Calculated properties

## VGa₃ (I4/mmm), Sn atom occupying a Ga lattice site (Sn_Ga) (site 2 of 2), 1-in-27 replacement
hybrid DFT (HSE06) results
density of states within about 0.4 eV of the Fermi energy: 0.118 states/eV per atom

## SrZn₃Ga₉ (P1̄), neutral vacant Ga site (Va_Ga) (next to 10 Ga, 1 Sr and 3 Zn), 26-site supercell
WC results
density of states within about 0.4 eV of the Fermi energy: 0.351 states/eV per atom

## Ni₃AuO (Pm3̄m), Cl atom occupying an O lattice site (Cl_O), 1-in-7 replacement
hybrid DFT (HSE06) results
density of states within about 0.4 eV of the Fermi energy: 0.338 states/eV per atom

## paramontroseite VO₂, H atom occupying an O lattice site (H_O) (site 1 of 2), 1-in-16 replacement
hybrid DFT (HSE06) results
density of states within about 0.4 eV of the Fermi energy: 0.071 states/eV per atom
spin polarization ratio near the Fermi energy: 99.99 %
net magnetic moment of the simulation cell (spin only): 9 μB
max. atomic spin moment ms: 1.171 μB

## Ca3Hf2TaN6 (C2/m)
SOGGA results
density of states within about 0.4 eV of the Fermi energy: 0.153 states/eV per atom

## TaNb₂Ru₃GeSi₂ (Amm2)
DFT (r2SCAN) results
density of states within about 0.4 eV of the Fermi energy: 0.617 states/eV per atom

## Hf₃PTe₃ (P2₁/m)
hybrid DFT (HSE06) results
density of states within about 0.4 eV of the Fermi energy: 0.290 states/eV per atom

## Sr₅Bi₃ (P6₃/mcm), Eu atom occupying a Sr lattice site (Eu_Sr) (14-fold site), 1-in-20 replacement
DFT (PBEsol) results
density of states within about 0.4 eV of the Fermi energy: 0.432 states/eV per atom
spin polarization ratio near the Fermi energy: 41.02 %
max. atomic spin moment ms: 6.954 μB

## Pd₃In₇ (Im3̄m)
r2SCAN+rVV10 results
density of states within about 0.4 eV of the Fermi energy: 0.219 states/eV per atom

## Ni₇Au₂ (P3̄1m)
DFT (LDA) results
density of states within about 0.4 eV of the Fermi energy: 1.582 states/eV per atom
spin polarization ratio near the Fermi energy: -58.04 %
max. atomic spin moment ms: 0.615 μB

## AlB2-type MnB₂
hybrid DFT (HSE06) results
density of states within about 0.4 eV of the Fermi energy: 0.086 states/eV per atom
max. atomic spin moment ms: 3.616 μB
measured: ordered moment = 2.6 μB (powder, for Mn, neutron diffraction)

## Ta₂CS₂, two-dimensional (2D) nanosheet
DFT (LDA) results
density of states within about 0.4 eV of the Fermi energy: 0.276 states/eV per atom